First-principles data

compound, symmetry, system, method, remark, highest zone-center phonon frequency [cm-1], experiment
TiLa2MgO6, "C2/m, #12", uniaxially strained by +1.2% along [001], r²SCAN, without LO-TO splitting, 720, "unstrained TiLa2MgO6 (P21/c): highest zone-centre phonon 722.2 cm⁻¹ (powder, Raman)"
Sn2PtFeNb2, "I-42d, #122", biaxially strained by -1.5% in the (100) plane, r²SCAN, without LO-TO splitting, 282, -